DFT results

| Formula | Space group | System | Theory | Result | measured |
|---|---|---|---|---|---|
| Pt$_{7}$Ta (2 0 1) surface | P4/mmm | - | r2SCAN | E$_{surf}$ 1.8 J/m² | - |
| SZr$_{2}$ | P6$_{3}$/mmc | - | r2SCAN+rVV10 | bulk modulus 128 GPa | - |
| Al$_{2}$BN$_{3}$ | Cmc2$_{1}$ | - | r2SCAN | density 3.39 g/cc; formation energy with respect to competing phases 192 meV atom⁻¹; atomisation energy per atom 5.98 eV/atom | - |
| Ca3HfP2Se2 | R-3m | (01-18) surface, slab: large | the study of adsorption in HSE06+D4 (starting from r2SCAN+rVV10's structures) | E$_{ads}$ of CO (HSE06+D4) -0.85 eV | - |
| Sc4Zr3O12 | R3 | ion: Cu, by: interstitial, directions: 1 | HSE06 (on a learned potential's structures, which DFT didn't relax again where its forces were small, with any size correction from that potential's own relaxations, and in HSE06's lattice) | HSE06 diffusion barrier for interstitial copper along the most favourable path 1.49 eV | - |
| 3C-aluminum nitride | - | - | evGW0 from r2SCAN | evGW0 direct band gap 6.49 eV | AlN (F-43m): smallest direct gap = 5.93 eV (film, spectroscopic ellipsometry) |
| Ta$_{2}$W$_{7}$ | P-1 | - | r2SCAN | elastic shear modulus 130 GPa; Young's modulus E 340 GPa | - |
| As$_{8}$PbSi$_{6}$Zn$_{2}$ | P4$_{3}$32 | - | r2SCAN | atomic volume 24 Å³ per atom | - |